First-principles data

crystal & space group & case & functional & remark & result & lab value \\
\hline
rock-salt YAs & Fm-3m & - & DFT-PBEsol & - & GH 55.47 GPa; VRH Young's modulus 136.2 GPa; second-order elastic constant C11 201.9 GPa; second-order elastic constant C12 23.85 GPa; second-order elastic constant C44 40.01 GPa; max. Γ phonon freq. (computed cell) 203.2 1/cm & - \\
ordered InP0.75Sb0.25 & R3m & - & DFT-PBEsol & - & GH 26.34 GPa; VRH Young's modulus 68.64 GPa; second-order elastic constant C11 97.45 GPa; second-order elastic constant C12 41.62 GPa; second-order elastic constant C13 33.88 GPa; second-order elastic constant C33 109.4 GPa & - \\
rhombohedral BaTiO3 & R3m & at 10 GPa & DFT-PBEsol & - & GH 134.9 GPa; VRH Young's modulus 337.0 GPa; ν_VRH 0.249; longitudinal wave speed cL in a polycrystal 7.881 km/s; S-wave velocity of the polycrystalline material 4.558 km/s; Debye temperature (elastic) 659.3 K & BaTiO3 (P4mm) at ambient pressure: Young's modulus 118 GPa (298 K, commercial ceramic), Poisson's ratio 0.31 (polycrystal), longitudinal speed of sound 5.65 km/s (293 K, sample density 5.5 g/cm3), transverse speed of sound 3.03 km/s (density 5.5 g/cm3); BaTiO3 (tetragonal, P4mm) at ambient pressure: shear modulus 67 GPa (polycrystal, 293 K, isotropic average from single-crystal data) \\
SrOCl & C2/m & - & MACE-MPA-0+D3(BJ) (machine-learned potential) & - & GH 21.04 GPa; VRH Young's modulus 54.97 GPa; ν_VRH 0.307 & - \\
barium cadmium oxide BaCd3O4 & Cmmm & - & MACE-MPA-0 (machine-learned potential) & - & GH 21.81 GPa; VRH Young's modulus 57.94 GPa; max. Γ phonon freq. (computed cell) 492.6 1/cm; ν_VRH 0.328; longitudinal wave speed cL in a polycrystal 3.827 km/s; S-wave velocity of the polycrystalline material 1.934 km/s & - \\
NaTlSeTe & I212121 & - & SevenNet-0 (machine-learned potential) & doubtful: it relaxed to a cell whose proportions differ from the given one's by over 8% & GH 6.65 GPa; VRH Young's modulus 17.83 GPa; ν_VRH 0.340; longitudinal wave speed cL in a polycrystal 2.401 km/s; S-wave velocity of the polycrystalline material 1.183 km/s; Debye temperature (elastic) 117.7 K & - \\
EuMoCoP2 & I-4m2 & - & MACE-MPA-0 (machine-learned potential) & - & GH 42.18 GPa; VRH Young's modulus 100.8 GPa; second-order elastic constant C11 148.3 GPa; second-order elastic constant C12 82.01 GPa; second-order elastic constant C13 31.64 GPa; second-order elastic constant C33 41.18 GPa & - \\
intermetallic LaCaNiCu & Amm2 & - & PET-OMat-S (machine-learned potential) & - & GH 18.53 GPa; VRH Young's modulus 49.00 GPa; ν_VRH 0.322; longitudinal wave speed cL in a polycrystal 3.627 km/s; S-wave velocity of the polycrystalline material 1.858 km/s; Debye temperature (elastic) 217.0 K & - \\